First-principles data

crystal  symmetry  case  functional  shear modulus [GPa]  Young's modulus [GPa]  expt.
CrMnB8  P21212  -  GGA-PBE  255.3  583  -
SiO2  Fd-3m  -  r²SCAN  57.7  154  SiO2 (amorphous, vitreous silica): Young's modulus 72 GPa; SiO2 (amorphous, vitreous): shear modulus 31.5 GPa
LuMgAu  P-62m  -  r²SCAN  25  68  -
AlRbF₄  P4/mmm  -  r2SCAN+rVV10  38.5  97.4  -
ZrNbGe  I4/mmm  -  r²SCAN  67  175  -
FeB-type TiB  -  -  GGA-PBE  190.4  437  Young's modulus 371 GPa
Sr3Al2Si4  P-62m  -  r²SCAN  42  101  -
MoB₃P₅  P6₃mc  no spin  r²SCAN  138  322  -
AuScSi  P6̄2m  -  r²SCAN  66  169  -
Bi₂HgPtNa₂  Pmc2₁  no spin  r²SCAN  12  33  -
TiRbCl₃  P6̄m2  -  r2SCAN+rVV10  13  33  -
CuO  P4₂/mmc  -  r²SCAN  30  84  CuO (C2/c): shear modulus 47 GPa (polycrystal, measured elastic data extrapolated to full density), Young's modulus 125 GPa (polycrystal, measured elastic data extrapolated to full density)
ZnAu₂Lu  Fm3̄m  -  r²SCAN  5  16  -
BaZnSi  P63/mmc  -  r2SCAN+rVV10  36  87  -
Hf₂GeSiSe₂  P4/nmm  -  r²SCAN  76  186  -
InPtTb  P6̄2m  -  GGA-PBE  31.7  86  -
NaZnSb  P4/nmm  -  r²SCAN  15  39  -
PdScO2  P63/mmc  -  r²SCAN  55  148  -
AcOCl  R3̄m  -  r2SCAN+rVV10  18  45  -
AlLi₃N₂  Ibam  -  r²SCAN  75  178  -
CoO₂H  Pnnm  no spin  r2SCAN+U  160  398  -
K2CuNbSe4  Fddd  -  r2SCAN+rVV10  9  24  -
Cu₄Hf₃Ge₂  P6̄2m  -  r²SCAN  82  208  -
Au₂PdO₄  Immm  -  r2SCAN+rVV10  33  89  -